DFT results

| formula | space group | case | observed | functional | remark | result |
|---|---|---|---|---|---|---|
| bcc Fe | - | - | saturation moment per atom = 2.22 μB (bulk) | PBE | - | magnetic moment per atom 2.13 μ_B/atom |
| Zr₄CN | Cmmm | - | - | PBEsol | - | density of states N(E) averaged over approximately E_F ± 0.2 eV 0.633 states/eV per atom |
| PtTe | P6₃/mmc | - | - | PBEsol | - | density of states N(E) averaged over approximately E_F ± 0.2 eV 0.562 states/eV per atom |
| YAlO3 | Imma | Ca substituting for Y, 1 in 8 | - | PBEsol | doubtful | net spin magnetisation per cell 0.307 μ_B; highest spin moment of any atom 0.021 μ_B |
| HfZrO₄(010) | Pc | 15.9 Å film | - | PBEsol | - | E_vac − E_CBM 3.49 eV |
| Cd₃Zn₂Te₅ | Imm2 | - | - | Stillinger-Weber (force field) | - | volume 31.6 Å^3/atom |
| KInS2 | R-3m | (11-20) surface, 7.9 Å film | - | r²SCAN | - | average nearest-neighbor distance 2.679 angstrom; height difference between the highest and lowest nuclei in the film 7.201 angstrom; shortest interatomic contact 2.488 angstrom |
| BiSbSe₃(010) | Cc | 11.2 Å film | - | PBEsol | - | average nearest-neighbor distance 2.679 angstrom; height difference between the highest and lowest nuclei in the film 9.656 angstrom; shortest interatomic contact 2.580 angstrom |
| BiSb(11-20) | R3m | 4.4 Å film | - | PBE+D3(BJ) | doubtful | electron work function 4.27 eV |
| SnPbGeSiO₈ | P2 | - | - | SevenNet-l3i5 (machine-learned potential) | - | transverse sound velocity v_t of the polycrystalline aggregate 3.246 km s⁻¹; θ_D^el 487.4 K |
| diamond-cubic Ge(111) | Fd-3m | 6.6 Å film, hydrogen-capped | - | r²SCAN | - | ionisation energy 4.79 eV |
| Mg₃ZnCd₄S₈ | Pm | - | - | PET-OMAD-S+D3(BJ) (machine-learned potential) | - | arithmetic mean of the Voigt and Reuss shear moduli 16.69 GPa; VRH Young's modulus 46.06 GPa; max. Γ phonon freq. (computed cell) 388.9 cm-1; excess enthalpy over a mechanical mixture of Pm Mg₃Zn₅S₈ and Pm Mg₃Cd₅S₈ 5.869 meV atom⁻¹; ν_H 0.380; longitudinal acoustic velocity (polycrystalline average) 4.707 km s⁻¹ |
| BaSi₂ | P6/mmm | Ga substituting for Si (Ga_Si), 1 in 24 | - | PBE | doubtful: the cells may differ in a second way, such as a distortion that only some of them made, so their differences needn't come from the stated change | density of states N(E) averaged over approximately E_F ± 0.4 eV 0.496 states/eV per atom |
| TiRh(11-20) | P-6m2 | 7.1 Å film | - | PBEsol | - | electron work function 4.04 eV |
| NaCl-type BaO(001) | - | 13.7 Å film | BaO (Fm-3m): ionisation energy = 5 eV (photoemission threshold) | LDA | - | ionisation energy 3.47 eV |
| TiNiSi(110) | F-43m | 3.9 Å film | - | SevenNet-l3i5 (machine-learned potential) | - | E_surf 1.87 J/m^2 |
| willemite-II Si₃N₄ | I-43d | C substituting for N (C_N), 1 in 16 | - | r²SCAN | - | net spin magnetisation per cell 0.999 μ_B; highest spin moment of any atom 0.386 μ_B |
| Hf₂TaC₃(001) | I4/mmm | 6.8 Å film | - | PBE | - | electron work function 3.52 eV |
| LiNbO3-type MnSnO₃ | - | - | MnSnO3 (R-3): volume = 12.02 Å³/atom (diffraction) | rigid-ion Morse (force field) | not the ground state | volume 11.8 Å^3/atom |
| GeSe2 | - | Zr substituting for Ge in a sheet, 1 in 12 | - | PBEsol | - | cell length a 3.579 angstrom; thickness between the outermost atoms 3.284 angstrom; ⟨d⟩ from the doped site to its 6 NNs 2.677 angstrom; relative change in area per atom 0.512 % |
| Nb₂AsP | Pc | - | - | PBEsol | - | volume 16.3 Å^3/atom |
| Cs2TiPCl | P-6m2 | (11-20) surface, 6.4 Å film | - | PBEsol | - | average nearest-neighbor distance 2.954 angstrom; height difference between the highest and lowest nuclei in the film 4.807 angstrom; shortest interatomic contact 2.218 angstrom |
| CoPd₂Ni(110) | Pmmm | 6.4 Å film | - | LDA | doubtful: the cells may differ in a second way, such as a distortion that only some of them made, so their differences needn't come from the stated change | electron work function 5.38 eV |
| wurtzite HgTe(10-10) | - | 4.0 Å film | HgTe (F-43m): electron affinity = 5.5 eV | PBE | - | E_vac − E_CBM 3.99 eV |
| Cd₃STe₂ | P31m | - | - | BLYP | doubtful: the gap is so narrow that the bands may be crossed or inverted | calculated band gap 0.13 eV |
| BaCaTi2O6 | Amm2 | Pb substituting for Ba, 1 in 4 | - | PBEsol | - | energy of substitution 4.21 eV |
| Hf₂Zr₂C₃N | R3m | neutral C vacancy (V_C) (next to 3 Hf and 3 Zr), 32-atom cell, from the pure elements | - | PET-MAD-S 1.6 (machine-learned potential) | - | E_f 1.81 eV |
| WSBr | F-43m | Nb substituting for W (Nb_W), 1 in 8 | - | PBE | doubtful | net spin magnetisation per cell 1 μ_B; highest spin moment of any atom 0.196 μ_B |
| SnSiO₄ | - | thin film exposing the (100) face, about 9 Å thick (on the ordered crystal's own axes), with Se for the outermost O | - | WC | - | calculated band gap 0.46 eV |
| hcp Ag | - | neutral native Ag interstitial (Agᵢ), 36-atom cell, from the pure elements | - | r²SCAN+rVV10 | doubtful: it includes the strain energy of another functional's geometry | E_f 4.15 eV |
| Sn4S7Se | Cm | - | - | PBE+D3(BJ) | - | volume 22.9 Å^3/atom |
| InGa₃As₂Sb₂ | P3m1 | - | - | PET-MAD-S 1.6 (machine-learned potential) | - | arithmetic mean of the Voigt and Reuss shear moduli 28.97 GPa; VRH Young's modulus 73.37 GPa; stiffness matrix element C11 90.19 GPa; stiffness matrix element C12 33.65 GPa; stiffness matrix element C13 26.63 GPa; stiffness matrix element C33 118.3 GPa |